Relaxed structures from a DFT study of interstitial Co in Si2CN4 (Aea2)

They can include metastable forms and reference structures, such as a clean host or a free molecule. Learned potentials proposed many of the starting structures, and made any amorphous part.

A periodic cell (C12CoN48Si24, charge -1, atomic moments summing to 1.8 μB), relaxed in r2SCAN with forces of up to 0.27 eV/Å left:
85
Lattice="10.9346 0 0 5.4673 -6.963 -7.2743 5.4673 6.963 -7.2743" pbc="T T T"
C 10.88 0.049 -14.275
N 13.806 -1.196 -11.856
C 13.689 0.003 -11.905
N 13.572 1.201 -11.893
N 19.282 -1.222 -11.813
C 19.115 -0.027 -11.835
N 18.955 1.169 -11.781
Si 7.617 -4.188 -9.683
Si 13.164 -4.226 -9.699
Si 10.399 -2.924 -9.698
Si 15.835 -2.795 -9.684
Si 11.482 2.707 -9.714
Si 16.876 2.854 -9.681
Si 8.717 4.09 -9.706
Si 14.123 4.196 -9.69
N 16.197 -1.156 -9.453
C 10.957 -0.11 -9.465
N 11.192 1.071 -9.459
N 10.723 -1.289 -9.409
C 16.332 0.042 -9.446
N 16.459 1.241 -9.38
N 11.626 -3.865 -8.96
N 10.215 3.625 -8.974
N 17.063 -3.745 -8.923
N 8.882 -3.282 -8.94
N 14.33 -3.164 -8.932
N 12.983 3.098 -8.946
N 7.472 3.181 -8.941
N 15.678 3.871 -8.948
N 10.929 5.739 -7.486
Si 11.468 -4.245 -7.279
Si 8.74 -2.847 -7.28
Si 14.168 -2.809 -7.252
Si 7.656 2.825 -7.263
Si 13.129 2.816 -7.258
Si 10.42 4.144 -7.328
Si 15.859 4.177 -7.253
Si 5.953 -4.091 -7.24
N 8.398 -1.195 -7.086
C 8.232 0.001 -7.078
N 11.096 -5.856 -6.957
N 5.521 -5.711 -6.964
N 13.709 -1.202 -6.984
C 13.606 -0.001 -6.988
N 8.081 1.199 -7.03
N 5.31 5.808 -6.966
N 13.482 1.197 -6.929
N 7.489 -3.767 -6.52
N 12.982 -3.828 -6.512
N 10.248 -3.232 -6.534
N 15.71 -3.065 -6.48
N 6.14 3.178 -6.515
N 11.611 3.196 -6.513
N 8.896 3.818 -6.544
N 14.342 3.796 -6.511
Si 7.667 -4.15 -4.85
Si 10.38 -2.833 -4.863
Si 8.714 4.142 -4.853
Si 13.109 -4.175 -4.836
Si 4.949 -2.765 -4.769
Si 5.998 2.715 -4.836
Si 11.435 2.817 -4.845
Si 14.19 4.113 -4.823
N 5.633 1.093 -4.668
N 10.759 -1.2 -4.626
C 10.888 -0.001 -4.644
N 11.024 1.197 -4.619
N 6.132 -3.873 -4.113
N 11.595 -3.782 -4.086
N 3.393 -3.188 -4.108
N 8.867 -3.165 -4.094
N 5.394 -1.245 -4.14
N 12.955 3.146 -4.086
N 7.515 3.166 -4.103
N 4.767 3.712 -4.1
N 10.233 3.802 -4.091
C 5.614 0.024 -4.003
N 8.027 -1.237 -2.164
Co 5.935 -0.865 -2.198
C 2.688 -0.053 -2.165
C 7.733 0.012 -2.214
N 2.389 1.115 -2.16
N 8.255 1.162 -2.221
N 2.985 -1.224 -2.109
C 5.642 0.036 -0.354

A periodic cell (C12CoN48Si24, charge -1, atomic moments summing to 1.8 μB), relaxed in r2SCAN with forces of up to 0.21 eV/Å left:
85
Lattice="10.9346 0 0 5.4673 -6.963 -7.2743 5.4673 6.963 -7.2743" pbc="T T T"
C 16.447 -0.056 -14.305
C 11.376 0.052 -14.338
C 13.476 0.06 -12.501
N 13.694 -1.196 -12.396
N 19.277 -1.14 -11.811
C 19.171 0.064 -11.846
N 13.473 1.128 -11.828
N 19.057 1.266 -11.806
Si 7.662 -4.238 -9.691
Si 13.155 -4.117 -9.711
Si 10.399 -2.838 -9.683
Si 15.874 -2.809 -9.711
Si 11.473 2.806 -9.698
Si 16.915 2.83 -9.705
Si 14.205 4.154 -9.711
Si 8.698 4.21 -9.626
N 16.246 -1.18 -9.451
C 16.357 0.02 -9.491
N 16.465 1.219 -9.469
N 10.772 -1.209 -9.401
C 10.951 -0.016 -9.424
N 11.122 1.178 -9.374
N 17.076 -3.786 -8.964
N 8.891 -3.24 -8.952
N 7.514 3.105 -8.967
N 10.252 3.782 -8.965
N 11.635 -3.805 -8.944
N 14.354 -3.138 -8.945
N 12.985 3.202 -8.944
N 15.722 3.823 -8.948
Si 5.949 -4.18 -7.28
Si 11.508 -4.186 -7.267
Si 8.73 -2.907 -7.278
Si 14.208 -2.776 -7.263
Si 7.63 2.722 -7.293
Si 13.191 2.869 -7.266
Si 10.409 4.086 -7.289
Si 15.921 4.232 -7.271
Co 7.695 6.14 -7.072
N 5.393 -5.756 -7.049
N 11.256 -5.845 -7.027
N 8.465 -1.259 -6.985
N 13.785 -1.149 -7.025
C 8.164 -0.095 -7.042
C 13.715 0.055 -7.034
N 7.854 1.07 -7.041
N 13.645 1.26 -6.986
N 10.708 5.73 -6.977
N 5.603 5.77 -7.03
N 8.918 3.611 -6.553
N 7.487 -3.831 -6.539
N 12.998 -3.75 -6.504
N 10.244 -3.28 -6.523
N 15.723 -3.114 -6.51
N 6.135 3.147 -6.532
N 11.654 3.171 -6.528
N 14.369 3.901 -6.523
Si 7.655 -4.212 -4.861
Si 10.381 -2.837 -4.865
Si 8.713 4.164 -4.919
Si 13.163 -4.08 -4.817
Si 4.943 -2.781 -4.823
Si 5.992 2.845 -4.849
Si 11.465 2.831 -4.846
Si 14.189 4.193 -4.828
N 10.726 -1.187 -4.662
C 10.897 0.008 -4.65
C 5.509 0.026 -4.562
N 11.049 1.206 -4.599
N 5.383 -1.173 -4.534
N 5.656 1.221 -4.527
N 6.139 -3.803 -4.099
N 11.626 -3.755 -4.099
N 8.875 -3.211 -4.106
N 3.401 -3.05 -4.062
N 7.503 3.244 -4.1
N 12.975 3.194 -4.094
N 4.776 3.811 -4.096
N 10.229 3.828 -4.127
N 2.555 1.094 -2.265
N 8.356 -1.175 -2.199
C 8.234 0.024 -2.236
N 8.106 1.223 -2.234
N 2.788 -1.24 -1.709
C 2.569 0.034 -1.583

A periodic cell (C12CoN48Si24, charge -1, atomic moments summing to 1.7 μB), relaxed in r2SCAN with forces of up to 0.37 eV/Å left:
85
Lattice="10.9346 0 0 5.4673 -6.963 -7.2743 5.4673 6.963 -7.2743" pbc="T T T"
C 16.457 -0.074 -14.301
C 11.269 0.083 -14.34
N 13.684 -1.216 -12.474
C 13.469 0.048 -12.499
N 19.279 -1.137 -11.811
C 19.175 0.066 -11.84
N 13.489 1.099 -11.78
N 19.064 1.268 -11.796
Si 7.658 -4.232 -9.706
Si 13.162 -4.121 -9.707
Si 10.401 -2.85 -9.674
Si 15.874 -2.803 -9.711
Si 11.483 2.792 -9.691
Si 16.925 2.828 -9.699
Si 14.21 4.149 -9.714
Si 8.713 4.196 -9.613
C 16.351 0.025 -9.489
N 16.46 1.224 -9.469
N 10.768 -1.22 -9.384
N 16.238 -1.174 -9.447
C 10.948 -0.027 -9.409
N 11.12 1.167 -9.361
N 17.082 -3.775 -8.957
N 7.527 3.093 -8.96
N 10.265 3.768 -8.957
N 15.731 3.83 -8.951
N 11.642 -3.814 -8.938
N 8.894 -3.266 -8.945
N 14.357 -3.139 -8.94
N 12.999 3.191 -8.943
Si 5.94 -4.155 -7.272
Si 11.512 -4.2 -7.261
Si 8.731 -2.927 -7.271
Si 14.211 -2.769 -7.259
Si 7.638 2.701 -7.288
Si 13.205 2.87 -7.264
Si 10.411 4.065 -7.278
Si 15.934 4.234 -7.274
C 8.127 -0.122 -7.052
N 7.786 1.033 -7.052
Co 7.66 6.493 -7.081
N 11.277 -5.863 -7.025
N 5.312 -5.713 -7.047
N 8.452 -1.281 -6.997
N 13.782 -1.146 -7.022
C 13.725 0.06 -7.029
N 13.67 1.265 -6.977
N 10.704 5.717 -6.973
N 5.564 5.798 -7.033
N 7.489 -3.859 -6.531
N 13.002 -3.749 -6.503
N 10.245 -3.296 -6.516
N 15.73 -3.085 -6.501
N 6.153 3.169 -6.524
N 11.675 3.17 -6.526
N 8.95 3.527 -6.541
N 14.386 3.905 -6.526
Si 10.386 -2.842 -4.861
Si 8.711 4.151 -4.946
Si 7.657 -4.248 -4.844
Si 13.17 -4.078 -4.815
Si 4.954 -2.773 -4.809
Si 11.461 2.834 -4.849
Si 5.998 2.854 -4.843
Si 14.196 4.197 -4.831
N 10.722 -1.188 -4.673
C 10.89 0.008 -4.661
C 5.522 0.032 -4.556
N 11.041 1.207 -4.609
N 5.411 -1.17 -4.515
N 5.652 1.229 -4.534
N 6.14 -3.814 -4.093
N 11.636 -3.753 -4.093
N 8.879 -3.224 -4.108
N 3.408 -3.05 -4.054
N 7.509 3.245 -4.092
N 12.976 3.2 -4.102
N 4.779 3.817 -4.089
N 10.227 3.836 -4.125
N 2.533 1.086 -2.346
N 8.356 -1.18 -2.206
C 8.24 0.02 -2.241
N 8.117 1.219 -2.234
N 2.806 -1.243 -1.714
C 2.56 0.017 -1.672

A periodic cell (C24CoN96Si48, charge +1, atomic moments summing to 1.9 μB), relaxed in r2SCAN:
169
Lattice="0 -13.9259 0 0 0 -14.5487 10.9346 -6.963 -7.2743" pbc="T T T"
N 10.242 -17.115 -21.09
Si 7.647 -18.023 -19.399
Si 10.396 -16.729 -19.414
Si 8.745 -9.736 -19.404
N 10.774 -15.102 -19.183
C 10.916 -13.907 -19.159
N 8.398 -8.103 -19.177
C 8.198 -6.914 -19.181
N 8.007 -5.726 -19.135
N 8.879 -17.067 -18.66
N 7.521 -10.693 -18.655
N 10.258 -10.091 -18.653
Si 8.716 -16.694 -16.985
Si 7.68 -11.049 -16.974
Si 4.923 -9.742 -16.982
Si 10.409 -9.735 -16.972
Si 5.965 -4.085 -16.978
N 8.353 -15.066 -16.73
C 8.198 -13.87 -16.747
N 8.04 -12.675 -16.705
N 5.225 -8.097 -16.729
N 10.792 -8.116 -16.702
C 5.399 -6.902 -16.742
N 5.56 -5.705 -16.698
N 7.484 -17.653 -16.235
N 10.231 -17.062 -16.235
N 6.164 -10.678 -16.232
N 3.417 -10.179 -16.232
N 8.895 -10.082 -16.216
N 4.736 -3.088 -16.247
Si 7.646 -18.022 -14.563
Si 4.901 -16.69 -14.559
Si 10.393 -16.714 -14.558
Si 6.013 -11.062 -14.562
Si 3.259 -9.805 -14.554
Si 0.532 -11.139 -14.524
Si 8.746 -9.727 -14.536
Si 2.214 -4.198 -14.525
C 0.059 -13.951 -14.383
N 5.218 -15.06 -14.279
N 10.773 -15.094 -14.275
C 5.438 -13.875 -14.323
C 10.909 -13.897 -14.314
N 5.646 -12.689 -14.311
N 2.842 -8.192 -14.309
C 2.716 -6.996 -14.273
C 8.19 -6.916 -14.306
N 8 -5.727 -14.307
N 0.156 -12.772 -14.169
N 8.383 -8.106 -14.236
N 2.584 -5.801 -14.171
N 6.133 -17.647 -13.818
N 8.881 -17.078 -13.804
N 2.053 -10.784 -13.799
N 7.528 -10.714 -13.805
N 4.783 -10.115 -13.806
N 10.274 -10.084 -13.793
N 0.694 -3.814 -13.784
N 3.399 -3.169 -13.809
Si 8.736 -16.752 -12.121
Si 2.205 -11.096 -12.109
Si 7.668 -11.109 -12.138
Si 4.942 -9.751 -12.131
Si 10.438 -9.831 -12.106
Si 0.524 -4.141 -12.097
Si 5.972 -4.108 -12.147
Si 3.244 -2.799 -12.131
N 2.834 -15.107 -11.887
C 2.713 -13.908 -11.872
C 8.236 -13.928 -11.874
N 8.035 -12.738 -11.879
N 5.333 -8.131 -11.855
C 5.453 -6.931 -11.911
N 5.579 -5.732 -11.906
N 8.447 -15.115 -11.805
N 2.586 -12.71 -11.799
N 0.118 -5.748 -11.803
N 10.922 -8.237 -11.615
N 7.49 -17.698 -11.385
N 10.239 -17.203 -11.377
N 0.68 -10.724 -11.384
N 6.16 -10.729 -11.385
N 3.423 -10.107 -11.386
N 8.9 -10.143 -11.388
N 2.045 -3.781 -11.372
N 4.767 -3.135 -11.386
Si 7.625 -18.074 -9.714
Si 10.411 -16.861 -9.702
Si 4.921 -16.7 -9.709
Si 0.519 -11.067 -9.705
Si 6.002 -11.069 -9.706
Si 8.77 -9.786 -9.721
Si 3.266 -9.745 -9.71
Si 2.202 -4.118 -9.693
C 0.003 -13.883 -9.457
C 5.492 -13.886 -9.456
C 8.299 -6.956 -9.492
C 2.741 -6.928 -9.452
N 7.916 -5.82 -9.485
N 10.84 -15.252 -9.419
N 5.294 -15.075 -9.446
N 0.148 -12.688 -9.422
N 5.699 -12.699 -9.404
N 2.903 -8.122 -9.442
N 8.761 -8.089 -9.449
N 2.581 -5.734 -9.398
N 6.133 -17.678 -8.953
N 8.89 -17.181 -8.956
N 2.041 -10.707 -8.967
N 7.51 -10.649 -8.951
N 10.29 -10.223 -8.974
N 4.778 -10.115 -8.955
N 0.683 -3.755 -8.957
N 3.411 -3.132 -8.954
Si 8.73 -16.736 -7.297
Si 2.201 -11.086 -7.301
Si 7.677 -11.066 -7.283
Si 4.934 -9.75 -7.278
Si 10.435 -9.838 -7.283
N 10.917 -8.188 -7.334
Si 0.526 -4.124 -7.288
Si 5.979 -4.101 -7.27
Si 3.246 -2.791 -7.277
N 8.398 -15.086 -7.113
C 8.232 -13.891 -7.112
N 8.077 -12.693 -7.068
N 2.83 -15.108 -6.982
C 2.703 -13.91 -7.05
N 2.565 -12.714 -7.049
N 5.293 -8.12 -7.015
C 5.449 -6.923 -7.037
N 0.104 -5.735 -7.015
N 5.61 -5.728 -7.001
N 7.495 -17.661 -6.526
N 0.685 -10.728 -6.545
N 6.169 -10.706 -6.531
N 3.422 -10.138 -6.532
N 8.911 -10.099 -6.538
N 2.047 -3.797 -6.541
N 4.765 -3.126 -6.524
Si 0.538 -11.143 -4.891
Si 6.011 -11.073 -4.856
Si 3.251 -9.813 -4.853
Si 2.214 -4.199 -4.88
Si 4.897 -16.705 -4.843
N 0.174 -12.814 -4.747
C 5.431 -13.889 -4.601
N 5.66 -12.706 -4.61
N 2.798 -8.214 -4.551
C 2.724 -7.013 -4.626
N 2.646 -5.81 -4.636
C 0.07 -0.071 -4.6
N 5.193 -15.07 -4.528
N 6.133 -17.654 -4.104
N 2.05 -10.829 -4.111
N 4.774 -10.126 -4.106
N 0.683 -3.913 -4.119
N 3.387 -3.198 -4.105
Si 2.22 -11.165 -2.43
Si 0.55 -4.293 -2.442
Si 3.188 -2.868 -2.432
N 2.465 -15.231 -2.196
C 2.595 -14.01 -2.215
N 2.636 -12.81 -2.178
C 0.013 -7.092 -2.181
N 0.117 -5.889 -2.152
Co 0.131 -1.264 -2.223
N 0.685 -10.89 -1.678
N 2.056 -3.933 -1.675

A periodic cell (C24CoN96Si48, charge -1, atomic moments summing to 1.8 μB), relaxed in r2SCAN:
169
Lattice="0 -13.9259 0 0 0 -14.5487 10.9346 -6.963 -7.2743" pbc="T T T"
N 10.774 -8.142 -21.505
N 10.263 -17.082 -21.076
Si 7.676 -18.079 -19.404
Si 10.436 -16.783 -19.399
Si 8.74 -9.79 -19.401
C 8.206 -6.973 -19.158
N 10.813 -15.16 -19.089
N 8.377 -8.165 -19.115
N 8.02 -5.782 -19.128
N 8.903 -17.122 -18.655
N 7.513 -10.75 -18.649
N 10.245 -10.179 -18.644
Si 8.746 -16.755 -16.985
Si 7.669 -11.111 -16.975
Si 4.934 -9.788 -16.966
Si 10.406 -9.795 -16.977
Si 6.003 -4.143 -16.973
N 8.367 -15.128 -16.718
C 8.207 -13.933 -16.749
N 8.048 -12.738 -16.72
N 5.304 -8.159 -16.701
N 10.77 -8.169 -16.724
C 5.466 -6.965 -16.733
N 5.627 -5.77 -16.706
N 7.521 -17.712 -16.229
N 10.258 -17.112 -16.234
N 6.158 -10.75 -16.222
N 3.428 -10.165 -16.222
N 8.89 -10.15 -16.222
N 4.785 -3.178 -16.223
Si 7.673 -18.061 -14.551
Si 10.411 -16.744 -14.561
Si 0.492 -11.173 -14.567
Si 8.731 -9.779 -14.55
Si 4.924 -16.753 -14.542
Si 5.996 -11.111 -14.544
Si 3.231 -9.842 -14.537
Si 2.2 -4.178 -14.545
N 5.263 -15.122 -14.264
N 10.78 -15.116 -14.297
C 5.455 -13.933 -14.307
N 5.662 -12.746 -14.302
N 2.84 -8.211 -14.282
N 8.367 -8.15 -14.293
C 2.696 -7.014 -14.321
C 8.208 -6.955 -14.318
N 2.55 -5.816 -14.308
N 8.05 -5.761 -14.284
C 0.215 -13.838 -14.098
N 6.163 -17.7 -13.802
N 8.895 -17.095 -13.809
N 2.037 -10.847 -13.804
N 7.509 -10.733 -13.795
N 4.767 -10.158 -13.799
N 10.246 -10.135 -13.797
N 0.677 -3.817 -13.803
N 3.428 -3.228 -13.789
Co 1.296 -0.968 -13.042
Si 8.735 -16.727 -12.133
C 2.481 -13.846 -12.105
Si 2.255 -11.195 -12.109
Si 7.664 -11.086 -12.117
Si 4.921 -9.77 -12.127
Si 10.4 -9.767 -12.121
Si 0.538 -4.178 -12.122
Si 5.996 -4.124 -12.123
Si 3.242 -2.783 -12.114
C 10.93 -20.872 -11.891
N 8.364 -15.099 -11.88
C 8.206 -13.904 -11.897
N 8.053 -12.709 -11.858
N 5.342 -8.146 -11.895
N 10.776 -8.141 -11.865
C 0.024 -7.002 -11.863
C 5.484 -6.949 -11.91
N 5.631 -5.753 -11.869
N 2.79 -15.114 -11.848
N 0.168 -5.804 -11.845
N 2.875 -12.709 -11.675
N 7.514 -17.683 -11.38
N 10.248 -17.083 -11.382
N 0.701 -10.818 -11.384
N 6.147 -10.736 -11.373
N 3.396 -10.067 -11.394
N 8.884 -10.117 -11.372
N 2.054 -3.822 -11.372
N 4.776 -3.162 -11.379
Si 7.669 -18.052 -9.704
Si 4.929 -16.723 -9.707
Si 10.406 -16.73 -9.699
Si 0.545 -11.133 -9.705
Si 6 -11.1 -9.699
Si 3.262 -9.772 -9.712
Si 8.735 -9.758 -9.69
Si 2.207 -4.148 -9.695
N 10.738 -15.092 -9.453
C 5.468 -13.91 -9.454
C 10.909 -13.901 -9.473
C 8.193 -6.946 -9.466
N 8.008 -5.758 -9.478
N 5.291 -15.101 -9.433
N 0.163 -12.746 -9.371
N 5.67 -12.724 -9.395
N 2.896 -8.153 -9.382
N 8.351 -8.141 -9.412
C 2.739 -6.959 -9.421
N 2.583 -5.764 -9.388
C 0.005 -0.013 -9.449
N 6.154 -17.687 -8.953
N 8.89 -17.094 -8.952
N 2.05 -10.743 -8.953
N 7.517 -10.734 -8.95
N 4.779 -10.134 -8.956
N 10.25 -10.12 -8.949
N 0.69 -3.789 -8.943
N 3.421 -3.172 -8.947
N 10.79 -19.685 -7.304
Si 8.748 -16.746 -7.27
Si 2.208 -11.098 -7.281
Si 7.673 -11.105 -7.277
Si 4.938 -9.774 -7.282
Si 10.406 -9.74 -7.268
Si 0.533 -4.139 -7.268
Si 6.003 -4.132 -7.281
Si 3.267 -2.811 -7.274
N 2.892 -15.113 -7
N 8.348 -15.122 -7.007
C 2.739 -13.917 -7.036
C 8.193 -13.927 -7.04
N 2.585 -12.722 -7.002
N 8.035 -12.732 -7.011
N 5.315 -8.149 -7.012
C 0.002 -6.958 -7.041
C 5.471 -6.954 -7.047
N 0.158 -5.763 -6.997
N 5.623 -5.759 -7.02
N 7.517 -17.709 -6.527
N 0.693 -10.74 -6.529
N 6.154 -10.743 -6.527
N 3.425 -10.13 -6.528
N 8.89 -10.149 -6.522
N 2.048 -3.777 -6.52
N 4.782 -3.172 -6.523
Si 0.531 -11.091 -4.853
Si 5.999 -11.1 -4.852
Si 3.269 -9.775 -4.852
Si 4.94 -16.743 -4.847
Si 2.2 -4.132 -4.844
N 5.313 -15.117 -4.583
C 5.467 -13.921 -4.614
N 0.149 -12.714 -4.592
N 5.62 -12.726 -4.584
N 2.896 -8.148 -4.583
C 2.733 -6.954 -4.612
N 2.57 -5.76 -4.581
N 6.161 -17.709 -4.1
N 2.05 -10.74 -4.11
N 4.782 -10.133 -4.099
N 0.687 -3.766 -4.097
N 3.425 -3.173 -4.096
Si 2.19 -11.099 -2.429
Si 0.528 -4.125 -2.418
Si 3.266 -2.815 -2.416
N 2.904 -15.117 -2.151
C 2.714 -13.926 -2.191
N 2.533 -12.736 -2.186
N 0.14 -5.745 -2.163
N 0.706 -10.69 -1.679
N 2.051 -3.79 -1.672

A periodic cell (C24CoN96Si48, charge -3), relaxed in r2SCAN:
169
Lattice="0 -13.9259 0 0 0 -14.5487 10.9346 -6.963 -7.2743" pbc="T T T"
N 10.854 -19.654 -21.531
N 10.656 -8.042 -21.537
N 10.268 -17.023 -21.083
Si 7.674 -18.051 -19.401
Si 10.433 -16.73 -19.406
Si 8.756 -9.744 -19.41
C 8.197 -6.941 -19.155
N 10.775 -15.095 -19.08
C 10.93 -13.898 -19.127
N 8.337 -8.136 -19.094
N 8.014 -5.75 -19.118
N 8.898 -17.087 -18.652
N 7.531 -10.718 -18.649
N 10.252 -10.119 -18.632
Si 8.744 -16.75 -16.976
Si 7.69 -11.102 -16.983
Si 4.936 -9.815 -16.953
Si 10.418 -9.765 -16.964
Si 5.995 -4.152 -16.974
N 8.367 -15.123 -16.687
C 8.228 -13.927 -16.748
N 8.098 -12.728 -16.748
N 5.349 -8.187 -16.697
N 10.784 -8.144 -16.666
C 5.499 -6.991 -16.735
N 5.661 -5.795 -16.715
N 7.526 -17.722 -16.229
N 10.258 -17.102 -16.22
N 2.828 -15.151 -16.213
N 6.176 -10.782 -16.221
N 3.433 -10.182 -16.23
N 8.902 -10.139 -16.213
N 4.789 -3.197 -16.233
C 2.562 -13.854 -15.98
Si 7.686 -18.078 -14.551
Si 4.925 -16.822 -14.553
Si 3.274 -9.84 -14.555
Si 2.168 -4.22 -14.557
Si 10.413 -16.744 -14.547
Si 0.504 -11.177 -14.54
Si 6.018 -11.182 -14.548
Si 8.737 -9.797 -14.537
N 10.777 -15.11 -14.288
Co 2.165 -14.492 -14.32
C 5.496 -14.009 -14.302
C 0.435 -13.893 -14.291
N 5.759 -12.829 -14.31
N 3.092 -8.175 -14.292
N 8.36 -8.171 -14.267
C 2.704 -7.034 -14.33
C 8.226 -6.973 -14.313
N 2.314 -5.894 -14.312
N 8.095 -5.776 -14.299
N 5.312 -15.199 -14.235
N 6.182 -17.749 -13.798
N 8.899 -17.105 -13.797
N 7.529 -10.772 -13.79
N 2.025 -10.713 -13.806
N 4.793 -10.236 -13.797
N 10.255 -10.143 -13.788
N 0.682 -3.774 -13.8
N 3.486 -3.429 -13.793
C 2.546 -13.838 -12.659
N 2.741 -15.119 -12.339
Si 2.215 -11.217 -12.159
Si 3.218 -2.748 -12.208
Si 8.732 -16.752 -12.116
Si 7.681 -11.102 -12.106
Si 4.923 -9.817 -12.136
Si 10.414 -9.774 -12.11
Si 0.538 -4.111 -12.131
Si 5.969 -4.139 -12.119
N 8.356 -15.12 -11.874
C 8.205 -13.924 -11.882
N 2.601 -12.804 -11.862
N 5.309 -8.173 -11.908
N 10.781 -8.146 -11.875
C 5.453 -6.975 -11.908
N 5.601 -5.776 -11.852
N 8.06 -12.728 -11.832
N 0.143 -5.737 -11.823
N 7.498 -17.704 -11.371
N 10.248 -17.095 -11.371
N 0.706 -10.735 -11.372
N 6.169 -10.737 -11.361
N 3.418 -10.164 -11.381
N 8.899 -10.132 -11.367
N 2.047 -3.759 -11.369
N 4.756 -3.143 -11.392
Si 7.66 -18.043 -9.687
Si 10.428 -16.755 -9.682
Si 4.914 -16.71 -9.723
Si 0.552 -11.102 -9.714
Si 6.011 -11.081 -9.684
Si 3.268 -9.783 -9.724
Si 8.755 -9.752 -9.684
Si 2.21 -4.121 -9.711
N 10.752 -15.107 -9.451
C 5.446 -13.89 -9.458
C 10.885 -13.909 -9.485
N 2.905 -8.144 -9.459
N 8.31 -8.136 -9.488
C 2.744 -6.949 -9.478
C 8.17 -6.94 -9.471
N 5.266 -15.082 -9.44
C 0.016 -13.913 -9.438
N 0.16 -12.717 -9.39
N 5.644 -12.703 -9.397
N 2.585 -5.753 -9.432
N 7.984 -5.75 -9.431
N 8.887 -17.084 -8.952
N 6.143 -17.656 -8.943
N 2.05 -10.718 -8.934
N 7.526 -10.721 -8.941
N 4.783 -10.113 -8.943
N 10.262 -10.097 -8.943
N 0.7 -3.775 -8.932
N 3.421 -3.165 -8.933
Si 8.755 -16.725 -7.271
Si 2.215 -11.073 -7.263
Si 7.699 -11.067 -7.262
Si 4.937 -9.746 -7.268
Si 10.454 -9.628 -7.257
Si 0.555 -4.129 -7.256
Si 5.994 -4.09 -7.263
Si 3.268 -2.794 -7.26
N 2.887 -15.092 -7.014
N 8.315 -15.101 -7.033
C 2.741 -13.895 -7.037
C 8.175 -13.904 -7.048
N 2.596 -12.7 -7.003
N 8.018 -12.709 -7.006
N 5.293 -8.111 -7.018
C 0.019 -6.955 -7.035
C 5.452 -6.916 -7.046
N 0.196 -5.763 -6.996
N 5.601 -5.72 -7.017
N 7.512 -17.677 -6.522
N 0.702 -10.723 -6.511
N 6.168 -10.699 -6.524
N 3.427 -10.104 -6.505
N 8.915 -10.125 -6.519
N 2.059 -3.758 -6.494
N 4.775 -3.136 -6.492
Si 6.017 -11.068 -4.85
Si 4.924 -16.7 -4.803
Si 0.55 -11.093 -4.829
Si 3.26 -9.773 -4.812
Si 2.229 -4.087 -4.798
N 5.362 -15.087 -4.568
C 0.001 -13.913 -4.628
C 5.495 -13.89 -4.605
N 0.129 -12.717 -4.629
N 5.662 -12.697 -4.604
N 2.909 -8.123 -4.573
C 2.772 -6.923 -4.593
N 2.641 -5.722 -4.565
N 6.15 -17.699 -4.098
N 2.054 -10.75 -4.079
N 4.794 -10.119 -4.095
N 0.69 -3.779 -4.091
N 3.4 -3.066 -4.048
Si 2.215 -11.251 -2.386
Si 0.525 -4.128 -2.404
N 2.586 -12.854 -2.264
Si 3.22 -2.693 -2.314
N 0.064 -5.746 -2.201
N 0.697 -10.742 -1.677
N 2.062 -3.868 -1.69
